DFT results

crystal & symmetry & system & functional & computed band gap [eV] & measured \\
\hline
cubic BaTiO3 & Pm-3m & - & GW (G0W0 from PBE) & 3.12 & band gap = 3.41 eV (thermal gap from high-temperature equilibrium conductivity (above 600 C), conductivity minimum vs PO2) \\
KLiSnN2 & P-4m2 & biaxially strained by +1% in the (100) plane, cell otherwise fixed & HSE06@PBE & 1.46 & - \\
ordered Ge$_{0.75}$Si$_{0.25}$O$_2$ & #12 & - & DFT (PBEsol) & 2.29 & - \\
Bi$_2$Te$_3$ & - & ultrathin sheet & rSCAN & 1.21 & - \\
ordered Mg$_{0.75}$Zn$_{0.25}$O & #156 & +3% (11-20) biaxial strain, out-of-plane dimension fixed & DFT (PBEsol) & 1.92 & - \\
In$_2$Ga$_4$Se$_3$S$_3$ & - & ultrathin sheet, uniaxial Δa/a$_0$ = +3%, with a the shortest lattice vector & HSE06@PBE & 2.53 & - \\
ZrOS & F-43m & on the lattice of CeOS & DFT (PBEsol) & 1.04 & - \\
MgGeO$_3$ & #12 & - & DFT (PBEsol) & 2.64 & MgGeO3 (Pbca): optical gap = 5.68 eV (polycrystal, 295 K, diffuse reflectance) \\
Ga$_2$AlSb$_3$ & #119 & - & HSE06@PBE & 1.02 & - \\
ScTaGa$_2$As$_2$ & #22 & biaxially strained by +0.5% in the (100) plane & DFT (PBEsol) & 0.00 & - \\
AlB$_3$P$_4$ & #44 & - & PBE+D3(BJ) & 0.56 & - \\
MnCl2 & C2/m & +1% uniaxial strain along [100] & vdW-DF-cx & 1.82 & - \\
Zr$_2$PO & #166 & external pressure of 7.5 GPa & revPBE & 0.00 & - \\
Sc$_3$GaO$_6$ & #146 & - & PW91 & 4.24 & - \\
GeBiSbS4 & I-4m2 & at 6 GPa & DFT (PBEsol) & 0.00 & - \\
zinc-blende AlP & #216 & - & r2SCAN meta-GGA & 1.92 & band gap = 2.41 eV (zincblende, 300 K, indirect) \\